DFT results

Task: estimate the r2SCAN meta-GGA result for hexagonal VB$_2$.
Answer: E$_{form}$ -0.77 eV/atom
In the lab, it shows a formation enthalpy of -212.1 kJ/mol, or -0.7328 eV/atom (298 K, solute-solvent drop calorimetry).

Q: What does HSEsol give for rhombohedral SrIF (R$\bar{3}$m)?
A: The E$_{form}$ is -2.92 eV/atom.

Task: estimate the r2SCAN+U result for rhombohedral NiFe$_2$TiO$_6$ (R3).
Answer: E$_{form}$ -2.07 eV/atom

Task: estimate the r2SCAN meta-GGA result for CsZn4SbAs2 (R-3m).
Answer: E$_{form}$ -0.32 eV/atom

Q: What does PBE0 give for elpasolite Cs$_2$KInF$_6$ (Fm$\bar{3}$m)?
A: The E$_{form}$ is -2.88 eV/atom.

Q: What does HSEsol give for defect chalcopyrite CdGa2S4 (I-4)?
A: The E$_{form}$ is -0.82 eV/atom.

Task: estimate the r2SCAN+rVV10 result for triclinic H$_3$AsO$_4$ (P1) (without spin polarization).
Answer: E$_{form}$ -1.14 eV/atom
In experiments on H3AsO4 (phase not stated), the formation enthalpy is -900.4 kJ/mol (298 K).

Q: What does r2SCAN+U+rVV10 give for ScCrF5 (C2/m)?
A: The E$_{form}$ is -3.56 eV/atom.

Q: What does r2SCAN+rVV10 give for K2SbAs3Te2 (P-1)?
A: The E$_{form}$ is -0.51 eV/atom.

Task: estimate the optB88-vdW result for rhombohedral Tl$_2$BaTe$_2$ (R$\bar{3}$m).
Answer: E$_{form}$ -0.93 eV/atom

Task: estimate the r2SCAN meta-GGA result for Ca2Mn5Al3 (I4/mmm).
Answer: E$_{form}$ -0.17 eV/atom

Task: estimate the r2SCAN meta-GGA result for rhombohedral KAuH$_6$ (R$\bar{3}$m).
Answer: E$_{form}$ -0.02 eV/atom

Task: estimate the r2SCAN meta-GGA result for CePt2B2C (I4/mmm).
Answer: E$_{form}$ -0.72 eV/atom

Task: estimate the DFT (PBEsol) result for tetragonal Li$_5$AlO$_4$ (P$\bar{4}$m2).
Answer: E$_{form}$ -2.21 eV/atom

Task: estimate the r2SCAN meta-GGA result for tetragonal Y$_2$Ti$_2$O$_5$S$_2$ (I4/mmm).
Answer: E$_{form}$ -3.20 eV/atom

Q: What does r2SCAN+rVV10 give for monoclinic Pb$_2$OI$_2$ (P2$_1$/m)?
A: The E$_{form}$ is -0.92 eV/atom.